monoclinic TaYO4 in C2/m, #12, -1% uniaxial deformation along [100]; DFT (PBE); E(ε) − E(0) 0.863 meV per atom; σ (uniaxial, tension positive) -1.655 GPa
trigonal ZnPbSSe in P3m1, #156, external pressure of 4 GPa; HSE06@PBE; calculated lowest direct band-gap energy E_dir 1.520 eV
RuAsP in Pmn21; DFT (PBEsol); modulus of rigidity (Hill average) 128.8 GPa; polycrystalline Young's modulus (Hill) 314.3 GPa; Poisson's ratio νH in the Hill approximation 0.220; longitudinal acoustic velocity (polycrystalline average) 6.946 km s⁻¹; transverse acoustic velocity vT in polycrystalline form 4.163 km s⁻¹
Sn2Sc2Se5 in Cm; PET-OMat-S (machine-learned potential); compression modulus 41 GPa
VTaN2 in P-3m1; DFT-LDA; lowest optical-branch frequency at the BZ center (negative for an imaginary mode) 224.3 cm⁻¹
trigonal Mo2TlScO8 in P-3m1, #164; DFT (PBEsol); mh* (harmonic average over directions) 1.191 m_0
wurtzite SiC, starting from the wurtzite structure; PET-OMat-S (machine-learned potential); ΔE (vs. P63mc phase) 5.96 meV per atom
rhombohedral In3B2P2As3 in R3m, #160; DFT (r2SCAN); calculated band-gap energy 0.00 eV
orthorhombic ordered Ge0.5Si0.5O2 in Cmmm, #65, +1.5% uniaxial deformation along [100]; vdW-DF-C09; E(ε) − E(0) 2.810 meV per atom; σ (uniaxial, tension positive) 6.697 GPa
orthorhombic ordered Ba2Mg0.5Zn0.5As2 in I222, #23; DFT (PBE); electron effective mass 0.37 m_0
tetragonal ZnSrPF in P4/nmm, #129; DFT (PBEsol) (remark: doubtful); ⟨ε∞⟩ 7.485; isotropically averaged refractive index n(λ → ∞) 2.736
ordered W0.5Mo0.5Te2, sheet; DFT (PBEsol); valence band maximum below the vacuum level 4.85 eV
rhombohedral Ag3PS3 in R3c, #161; DFT (r2SCAN); formation enthalpy -0.17 eV/atom
tetragonal TlMgAg4La2 in P4/mmm, #123; r2SCAN+rVV10 (remark: doubtful: it includes the strain energy of another functional's geometry); formation enthalpy -0.27 eV/atom
MgGeO2 in P4mm; LDA (VWN); mh* (harmonic average over directions) 1.684 m_0
cubic TiBaO3 in Pm-3m, #221, +2.4% biaxial strain parallel to (001), zero out-of-plane strain; DFT (PBE); electron effective mass 0.63 m_0 [measured: TiBaO3 (P4mm): electron mass 6.5 m_e (n-type)]
cubic ordered Mg0.75Zn0.25O in Pm-3m, #221, strained +3.6% in shear between [001] and [110]; rigid-ion Morse (force field); lowest optical-branch frequency at the BZ center (negative for an imaginary mode) 185.8 cm⁻¹
monoclinic Ga3AsP2O12 in C2, #5, (100) in-plane biaxial strain of +1.6%; DFT (r2SCAN); unit-cell edge length a 8.525 Å; lattice parameter b 4.974 Å; lattice parameter c 11.38 Å; crystallographic density Dx 3.703 g/cm³; average nearest-neighbour interatomic distance 1.624 Å; shortest O–X distance (X in the first shell) 1.535 Å
hexagonal AlCdZr4C2 in P-6m2, #187, (0001) in-plane biaxial strain of -0.75%; DFT (PBE); volume 17.7 Å³/atom
cubic AsTe in Fm-3m, #225, +2.4% uniaxial deformation along [111]; DFT (PBE); lowest optical-branch frequency at the BZ center (negative for an imaginary mode) 132.4 cm⁻¹
trigonal GaLiS2 in P-3m1, #164, +3% biaxial strain parallel to (0001), zero out-of-plane strain; PET-OMAD-S+D3(BJ) (machine-learned potential); E(ε) − E(0) 16.33 meV per atom; average in-plane stress (σxx + σyy)/2 (tensile > 0) 5.250 GPa
HfNbCN in R3m, -1.5% uniaxial strain along [0001]; RPBE; calculated band-gap energy 0.00 eV
orthorhombic ordered FeSe0.75Te0.25 in Pmm2, #25; SevenNet-l3i5 (machine-learned potential) (remark: without LO-TO splitting); maximum zone-center phonon frequency (no LO-TO splitting) 333 cm⁻¹
hexagonal Al2LaB in P6_222, #180, +1% uniaxial deformation along [11-20]; PET-OMAD-S (machine-learned potential); E(ε) − E(0) 0.774 meV per atom; σ (uniaxial, tension positive) 1.305 GPa
MoP in P-6m2, -2.4% uniaxial strain along [0001], other dimensions held; DFT (PBEsol); DOS within ~0.2 eV of EF 0.385 states/eV per atom; average electron speed at the Fermi level 6.334 10⁵ m/s; E(ε) − E(0) 13.98 meV per atom; σ (uniaxial, tension positive) -13.35 GPa
trigonal Zr2HfPb3O9 in P3m1, #156; r2SCAN+rVV10; mh* (harmonic average over directions) 0.867 m_0
rhombohedral BiLiO3 in R-3, #148; DFT (r2SCAN); calculated band-gap energy 1.49 eV [measured: BiLiO3 (Pccn): band gap 1.63 eV]
monoclinic AlB2N3 in Cm, #8, (001) in-plane biaxial strain of -1.2%; MS2; mh* (harmonic average over directions) 1.083 m_0
trigonal Ta2HfC3 in P-3m1, #164; rev-vdW-DF2 (remark: doubtful: it includes the strain energy of another functional's geometry); formation enthalpy -0.84 eV/atom
delta′-NbN in P63/mmc, +0.8% biaxial strain in the (0001) plane; DFT (PBEsol); volume 10.6 Å³/atom [measured: unstrained NbN (P63/mmc): volume 10.55 Å³/atom (diffraction)]
tetragonal Ru2LaGe2 in I4/mmm, #139; DFT (PBE); crystallographic density Dx 8.472 g/cm³; average nearest-neighbour interatomic distance 2.634 Å; unit-cell edge length a 4.326 Å; lattice parameter c 10.19 Å; avg. NN distance at the Ge site (4 neighbors) 2.457 Å [measured: a = 4.314, c = 10.129 Å (polycrystal, X-ray diffraction)]
orthorhombic Ti2PbSrO6 in Amm2, #38, (001) in-plane biaxial strain of -3%; DFT (PBEsol); distance from lead to the furthest atom in its first coordination sphere 2.442 Å; lattice strain perpendicular to the (001) planes 11.73 %